Computed values

Crystal & Space group & measured & Theory & Volume [Å³/atom] \\
\hline
ScGa$_{2}$ & P6/mmm & ScGa2 (Imma): volume 18.06 Å³/atom (diffraction) & MACE-MPA-0 (machine-learned potential) & 17.9 \\